Computed values

r²SCAN gives monoclinic Sr2Mg2P3 (C2/m, #12) (remark: without LO-TO splitting) a highest zone-center phonon frequency of 397 cm-1.
r2SCAN+U gives perovskite PrCrO3 (remark: without LO-TO splitting) a highest zone-center phonon frequency of 727 cm-1.
r²SCAN predicts that triclinic Ca2ZrTiGe2O10 (P-1, #2) (remark: without LO-TO splitting) has a highest zone-center phonon frequency of 873 cm-1.
r²SCAN predicts that orthorhombic CuZrTiO5 (P212121, #19) (remark: without LO-TO splitting) has a highest zone-center phonon frequency of 754 cm-1.
r²SCAN predicts that CoSF (P2/m) (remark: without LO-TO splitting) has a highest zone-center phonon frequency of 420 cm-1.
r2SCAN+U+rVV10 predicts that MnTiF6·6H2O (R-3) (remark: without LO-TO splitting) has a highest zone-center phonon frequency of 3657 cm-1.
r²SCAN gives SrY2RhO6 (P21/c) (remark: without LO-TO splitting) a highest zone-center phonon frequency of 664 cm-1.
r²SCAN predicts that AgCuF3 (P-1) (remark: without LO-TO splitting) has a highest zone-center phonon frequency of 489 cm-1.
r²SCAN predicts that trigonal LaScMoO6 (P312, #149) (remark: without LO-TO splitting) has a highest zone-center phonon frequency of 769 cm-1.
r²SCAN gives tetragonal ScFeC2 (P4/nmm, #129) (remark: without LO-TO splitting) a highest zone-center phonon frequency of 1273 cm-1.
r²SCAN predicts that cubic Lu3Ni6Si2 (Im-3m, #229) (remark: without LO-TO splitting) has a highest zone-center phonon frequency of 372 cm-1.
r2SCAN+U+rVV10 predicts that monoclinic MnZrF6 (C2/m, #12) (remark: has imaginary modes; without LO-TO splitting) has a highest zone-center phonon frequency of 600 cm-1.
r²SCAN predicts that Sr3Y(BO3)3 (R-3) (remark: without LO-TO splitting) has a highest zone-center phonon frequency of 1318 cm-1.
r²SCAN predicts that monoclinic Sr5Ga6O14 (P21/c, #14) (remark: without LO-TO splitting) has a highest zone-center phonon frequency of 765 cm-1.
r²SCAN gives orthorhombic BaLaBiO4 (Imma, #74) (remark: has imaginary modes; without LO-TO splitting) a highest zone-center phonon frequency of 495 cm-1.
r²SCAN gives tetragonal AlAm2TaO6 (I4/m, #87) (remark: has imaginary modes; without LO-TO splitting) a highest zone-center phonon frequency of 797 cm-1.
r2SCAN+rVV10 gives tetragonal TiSnO3 (I4/m, #87) (remark: has imaginary modes; without LO-TO splitting) a highest zone-center phonon frequency of 824 cm-1. Experiment gives TiSnO3 (R-3) a highest zone-centre phonon of 706 cm⁻¹ (powder, 300 K, Raman).
r²SCAN gives tetragonal ZnGa2Se4 (P-42m, #111) (remark: without LO-TO splitting) a highest zone-center phonon frequency of 271 cm-1. In the lab, ZnGa2Se4 (alloy, I-42m) shows a highest zone-centre phonon of 260.4 cm⁻¹ (room-temperature Raman).
r²SCAN predicts that Cu2Ga2SeS3 (C2) (remark: without LO-TO splitting) has a highest zone-center phonon frequency of 350 cm-1.
r²SCAN gives tetragonal CdZnSi2P4 (I-4, #82) (remark: without LO-TO splitting) a highest zone-center phonon frequency of 487 cm-1.
r²SCAN gives monoclinic BiPO4 (P21/m, #11) (remark: without LO-TO splitting) a highest zone-center phonon frequency of 1065 cm-1. Measurements on BiPO4 (P21/c) find a highest zone-centre phonon of 1076 cm⁻¹ (FTIR of powder).
r²SCAN predicts that Cr2S3 (P21/m) (remark: without LO-TO splitting) has a highest zone-center phonon frequency of 383 cm-1. In experiments on Cr2S3 (R-3), the highest zone-centre phonon is 363.5 cm⁻¹ (powder, Raman).
r2SCAN+rVV10 gives orthorhombic TlGaCl4 (Pnma, #62) (remark: has imaginary modes; without LO-TO splitting) a highest zone-center phonon frequency of 393 cm-1.
r²SCAN predicts that monoclinic CaZn2F6 (C2/m, #12) (remark: without LO-TO splitting) has a highest zone-center phonon frequency of 491 cm-1.
r²SCAN predicts that Mg2Sn3O8 (C2/m) (remark: without LO-TO splitting) has a highest zone-center phonon frequency of 684 cm-1.
r2SCAN+rVV10 gives tetragonal MgHg2CdSe4 (I-42m, #121) (remark: without LO-TO splitting) a highest zone-center phonon frequency of 281 cm-1.
r²SCAN gives zinc-blende MnS (remark: without LO-TO splitting) a highest zone-center phonon frequency of 286 cm-1. As measured, MnS (rock salt, Fm-3m) has a highest zone-centre phonon of 185 cm⁻¹ (infrared reflectance).
r2SCAN+U gives monoclinic RbV5S8 (Cm, #8) (remark: without LO-TO splitting) a highest zone-center phonon frequency of 395 cm-1.
r2SCAN+U gives rhombohedral NiTiF6 (R-3, #148) (remark: without LO-TO splitting) a highest zone-center phonon frequency of 655 cm-1.
r²SCAN gives Ag2GeTeO6 (P-31c) (remark: without LO-TO splitting) a highest zone-center phonon frequency of 694 cm-1.
r2SCAN+rVV10 gives cubic K8SnSb4 (Fd-3m, #227) (remark: without LO-TO splitting) a highest zone-center phonon frequency of 166 cm-1.
r²SCAN predicts that monoclinic SnTa2O6 (C2/m, #12) (remark: has imaginary modes; without LO-TO splitting) has a highest zone-center phonon frequency of 820 cm-1.